Computed values

baghdadite (Ca3O9Si2Zr), at the r2SCAN+rVV10 geometry by DFT-r2SCAN (remark: of the electrons alone, at long wavelengths) -> refractive index (RI) 1.77, linear birefringence 0.0263; vs lab value: refractive index = 1.67 (baghdadite, single crystal, at 589 nm, greatest principal value, natural, about 11% Ti on Zr site)
PbAlO(BO3) [Pnma] by HSE06+D3 -> C33 165 GPa, C44 99.4 GPa, C66 65.6 GPa
wurtzite CdS [P63mc] by r²SCAN+rVV10 -> volume 25.0 Å³ per atom; vs lab value: volume = 25.12 Å³/atom (diffraction)
praseodymium scandium oxide (PrScO3) [No. 62] by r²SCAN0 -> volume 13.0 Å³ per atom; vs lab value: volume = 13.01 Å³/atom (298 K, diffraction)
platinum manganese (MnPt) [No. 123] by revPBE+D3 -> cell length a 2.765 Å, c-axis length 3.670 Å; vs lab value: a = 2.827, c = 3.669 Å (diffraction)
inverse Heusler Fe2CoSi [F-43m] by DFT-HSE06 -> spin contribution to the Fe magnetic moment 3.09 μ_B, spin contribution to the Co magnetic moment 1.67 μ_B
lanthanum oxysulphate (La2O2(SO4)) [No. 15] by HSEsol -> cell length a 14.282 Å, b-axis lattice constant 4.243 Å, c-axis length 8.296 Å, unit-cell angle β 107.02 °; vs lab value: a = 14.362, b = 4.288, c = 8.391 Å (single crystal, single-crystal diffraction, on the paper's own axes)
Cs2CdGe3Se8 [P212121] by DFT-r2SCAN -> enthalpy of formation -0.76 eV atom⁻¹